Calculated properties

Formula, Space group, System, Theory, Remark, Result, experiment
Ca2 O4 Sn1, Imma, "Bi atom occupying a Sn lattice site, 1 out of 4", SCAN, "doubtful: the moment doesn't fit the electron count, so bands are partly filled on this k-mesh", total magnetic moment per cell 0.759 μB; maximum site-projected spin moment 0.120 μB, -
BaMn2Bi2, I4/mmm, "(101) surface, 8.6 Å film", HSE06, not the ground state, theoretical VBM–CBM gap 0.00 eV, -
MgBi2Te4, R-3m, "sheet, 2 layers", rev-vdW-DF2, -, IP 5.15 eV, -
B-V2O5, C2/c, -, evGW@r2SCAN, -, theoretical maximum gap around the Fermi energy 3.098 eV; theoretical energy gap between occupied and unoccupied states 3.098 eV, V2O5 (Pmmn): band gap 2.23 eV
Ba1 H4 Ti1(11-20) surface, R-3m, 6.9 Å thick film, PBEsol, -, surface energy γ 0.03 J/m^2, -
BaAu2SiSe4, I222, "neutral Si-on-Au antisite, 32-atom cell, from the pure elements", HSE06, doubtful: it includes the strain energy of another functional's geometry, defect formation energy 2.26 eV, -
Pd7Ag6, R-3m, "(10-11) surface, 8.8 Å film", HSE12s, -, WF 4.48 eV, -
Cs1 K2 Pt2 Rb1 Te4, C2, -, LDA, doubtful: it includes the strain energy of another functional's geometry, heat of formation -0.79 eV/atom, -
Ag4 Sb1 Sn1, P4/mmm, -, HSE06, doubtful: it includes the strain energy of another functional's geometry, heat of formation 0.06 eV/atom, -
MnIn2GeO6, R3, "Sb substituting for Mn, 1 in 4", r2SCAN, -, cell length a 5.353 Å; lattice parameter c 14.39 Å; average of the 3 shortest interatomic distances from the doping site 2.069 Å; volumetric strain based on volume per atom 3.805 %, -
Ag1 Ba2 Si1(11-20) surface, R3m, 4.6 Å thick film, HSEsol, -, theoretical VBM–CBM gap 0.00 eV, -
Ga1 Ir2 Ni5, Fmmm, -, SevenNet-l3i5 (machine-learned potential), -, heat of formation -0.10 eV/atom, -
In1 Ti5(0 1 0) surface, Amm2, 5.9 Å thick film, HSE06, doubtful: it includes the strain energy of another functional's geometry, surface energy γ 1.69 J/m^2, -
Mo1 N1, P6_3/mmc, -, r2SCAN, "doubtful: the average over energy may be far from the value at the Fermi level itself, and can even change the other way", average DOS within approximately ±0.4 eV of the Fermi level 0.384 states/eV per atom, -
Li3Ba2NbN4, C2/c, "(001) surface, 9.6 Å film", HISS+SOC, -, IP 3.71 eV, -
Hg1 Mn1 Te2, R-3m, -, PBEsol, -, bulk modulus K 37 GPa, -
I4 Mo1 O1 Tl1, C2, "two-dimensional (2D) nanosheet, thickness 1 layer", PBEsol+DMFT, not the ground state, maximum dynamically screened moment of a d shell in the paramagnetic state 0.943 μB; largest instantaneous d-shell magnetic moment 1.796 μB, -
Ga6 Ir4 Y1(0 0 1) surface, I-42m, 9.2 Å thick film, HISS, doubtful: it includes the strain energy of another functional's geometry, surface energy γ 1.81 J/m^2, -
Cs1 F3 Ni1, R3m, "Sb atom occupying a Ni lattice site (site 1 of 2), 1 out of 6", HSE06, -, ΔE_sub 3.57 eV, -
Nb2SC MAX phase, -, -, r2SCAN, -, cell length a 3.323 Å; lattice parameter c 11.54 Å; mass density 6.918 g/cm^3; average nearest-neighbor distance ⟨d_NN⟩ 2.311 Å; shortest interatomic distance 2.205 Å, "a = 3.297, c = 11.547 Å (300 K, powder XRD)"
Ir1 Ru2 Ti4, P-1, -, GAM, -, average DOS within approximately ±0.4 eV of the Fermi level 0.648 states/eV per atom, -
Ac1 Cs1 S2, R3m, -, r2SCAN, -, heat of formation -2.18 eV/atom, -
Ga5 Mg2, I4/mmm, "neutral vacancy on the Mg sublattice, 28 atoms/cell", r2SCAN, -, average outward displacement of the defect's nearest neighbors -0.071 Å; largest displacement magnitude among host-lattice atoms 0.154 Å, -
Al1 Ga3 Ir2 Zr2, Cm, -, SevenNet-l3i5 (machine-learned potential), -, G_H 15.40 GPa; isotropic Young's modulus in the Voigt–Reuss–Hill (VRH) scheme 44.61 GPa; Γ-point frequency of the computational cell's topmost phonon branch 318.7 cm-1; mixing energy relative to ZrIrGa2 and ZrIrAl2 in the Cmcm structure -10.83 meV atom⁻¹; polycrystalline Poisson's ratio ν (Hill average) 0.448; longitudinal sound speed in the polycrystalline material 4.093 km/s, -
Ga1 K1 Sb4, Pnma, "neutral vacancy on the Sb sublattice (site 3 of 4), 48 atoms/cell", HSE06, -, theoretical energy gap between occupied and unoccupied states 0.000 eV, -
O4 Ta1 Y1(1 0 0) surface, Pmn2_1, 5.3 Å thick film, HSE06, -, IP 7.23 eV, -
Pd1 V7, I4/mmm, "Ni atom occupying a Pd lattice site, 1 out of 4", r2SCAN+rVV10, -, ΔE_sub 0.28 eV, -
Sc5Ir4Ga, P4/mmm, "(110) surface, 6.8 Å film", r2SCAN, -, surface energy γ 1.76 J/m^2, -
In5Ga3Se8, Pm, "S substituting for Se (site 8 of 8), 1 in 16", HSE06+D3(BJ), -, theoretical maximum gap around the Fermi energy 1.255 eV; theoretical energy gap between occupied and unoccupied states 1.255 eV, -
Ti3Zn2O, P4132, "Cu substituting for Zn, 1 in 8", r2SCAN, -, ΔE_sub 0.34 eV, -
Ti1 V3(1 0 0) surface, P4/nmm, 8.9 Å thick film, HSE06, doubtful: it includes the strain energy of another functional's geometry, surface energy γ 2.23 J/m^2, -
Y4SnC2Bi, P-6m2, "neutral Y vacancy (site 2 of 2), 32-atom cell, from the pure elements", r2SCAN+D3(BJ), doubtful, defect formation energy 5.40 eV, -